DFT results

scheelite-type LuVO4 (I41/a) (-2.4% biaxial strain in the (110) plane) was studied in optB88-vdW, where its calculated smallest direct gap equals 2.446 eV. Measurements on unstrained LuVO4 (I41/amd) find a band gap of 3.8 eV (single crystal).

Within HSE06 hybrid DFT, α-cristobalite SiO2 (P41212) (-1% biaxial strain in the (100) plane) is found to have a calculated smallest direct gap of 7.461 eV. Experimentally, unstrained SiO2 (P42/mnm) has an optical gap of 8.75 eV (single crystal, 290 K, optical absorption threshold).